| Crystal | Symmetry | Case | measured | Theory | Remark | Result |
|---|---|---|---|---|---|---|
| tantalum phosphide | P63/mmc | - | - | DFT-LDA | - | DOS within ~0.2 eV of E_F 0.445 states/eV per atom |
| NbRu2 | I4/mmm | on the lattice of MoRu2 | - | GGA-PBEsol | - | DOS within ~0.2 eV of E_F 0.900 states/eV per atom; ⟨v_F⟩ 4.117 10⁵ m/s; free-carrier plasma energy averaged over all directions 6.162 eV; in-plane Drude plasma frequency 6.948 eV; c-axis unscreened plasma energy 4.167 eV; ρ × λ (directional average) 7.030 10⁻¹⁶ Ω m² |
| strontium subnitride | R-3m | - | - | GGA-PBEsol | - | DOS within ~0.2 eV of E_F 0.323 states/eV per atom; ⟨v_F⟩ 4.641 10⁵ m/s; free-carrier plasma energy averaged over all directions 2.543 eV; in-plane Drude plasma frequency 3.011 eV; c-axis unscreened plasma energy 1.129 eV; ρ × λ (directional average) 35.57 10⁻¹⁶ Ω m² |
| ZrNb3C4 | Pmmm | - | - | LDA (VWN) | - | DOS within ~0.2 eV of E_F 0.366 states/eV per atom |
| B11 TiAu | P4/nmm | - | - | r²SCAN | - | DOS within ~0.2 eV of E_F 0.491 states/eV per atom; ⟨v_F⟩ 4.237 10⁵ m/s; free-carrier plasma energy averaged over all directions 4.084 eV; in-plane Drude plasma frequency 4.524 eV; c-axis unscreened plasma energy 3.018 eV; ρ × λ (directional average) 13.98 10⁻¹⁶ Ω m² |
| AlB2-type scandium diboride | P6/mmm | - | - | GGA-PBE | - | DOS within ~0.2 eV of E_F 0.304 states/eV per atom; ⟨v_F⟩ 6.029 10⁵ m/s |
| MoAg | Pmma | on the lattice of MoIr | - | GGA-PBE | - | DOS within ~0.2 eV of E_F 0.708 states/eV per atom; ⟨v_F⟩ 4.486 10⁵ m/s |
| rock-salt scandium arsenide | Fm-3m | at 4 GPa | - | PW91 | - | DOS within ~0.2 eV of E_F 0.130 states/eV per atom |
| hcp yttrium | - | - | shear modulus = 25.6 GPa (CRC handbook value), Young's modulus = 63.5 GPa (hexagonal), C11 = 80.3 GPa (hexagonal, single crystal, 200 K), C12 = 28.5 GPa (hexagonal, single crystal, 298 K, adiabatic) | GGA-PBEsol | - | DOS within ~0.2 eV of E_F 1.963 states/eV per atom; ⟨v_F⟩ 2.752 10⁵ m/s; G_Hill 27.15 GPa; polycrystalline Young's modulus (Hill) 67.14 GPa; single-crystal elastic constant C11 76.98 GPa; single-crystal elastic constant C12 24.39 GPa |
| hexagonal tantalum disilicide | - | - | shear modulus = 151 GPa (295 K, resonant ultrasound spectroscopy), Young's modulus = 359 GPa (295 K, resonant ultrasound spectroscopy), C11 = 375.3 GPa (resonant ultrasound spectroscopy), C12 = 78.4 GPa (resonant ultrasound spectroscopy), C13 = 90.1 GPa (resonant ultrasound spectroscopy) | GGA-PBEsol | - | DOS within ~0.2 eV of E_F 0.366 states/eV per atom; G_Hill 151.7 GPa; polycrystalline Young's modulus (Hill) 362.4 GPa; single-crystal elastic constant C11 383.7 GPa; single-crystal elastic constant C12 82.80 GPa; single-crystal elastic constant C13 92.67 GPa |
| Ag2CuAl | I-4m2 | - | - | DFT-LDA | - | DOS within ~0.2 eV of E_F 0.290 states/eV per atom; ⟨v_F⟩ 10.28 10⁵ m/s |
| LaAl2Ge2 | P-3m1 | -2% uniaxial strain along [0001] | - | AM05 | - | DOS within ~0.2 eV of E_F 0.353 states/eV per atom; strain energy per atom 2.185 meV per atom; uniaxial stress (+ tensile, − compressive) -1.740 GPa |
| Sc2AlC2 | I4/mmm | - | - | GGA-PBEsol | - | DOS within ~0.2 eV of E_F 0.509 states/eV per atom; G_Hill 96.19 GPa; polycrystalline Young's modulus (Hill) 234.0 GPa; single-crystal elastic constant C11 246.1 GPa; single-crystal elastic constant C12 82.01 GPa; single-crystal elastic constant C13 63.63 GPa |
| MgCu2 | P6/mmm | on the lattice of LaCu2 | - | PBE+D3(BJ) | - | DOS within ~0.2 eV of E_F 0.358 states/eV per atom; ⟨v_F⟩ 9.440 10⁵ m/s |
| YCd | Pm-3m | - | - | GGA-PBEsol | - | DOS within ~0.2 eV of E_F 1.151 states/eV per atom; ⟨v_F⟩ 3.028 10⁵ m/s; G_Hill 30.70 GPa; polycrystalline Young's modulus (Hill) 79.47 GPa; single-crystal elastic constant C11 86.07 GPa; single-crystal elastic constant C12 53.61 GPa |
| Zr2VN3 | P-3m1 | - | - | GGA-PBE | doubtful | DOS within ~0.2 eV of E_F 0.529 states/eV per atom |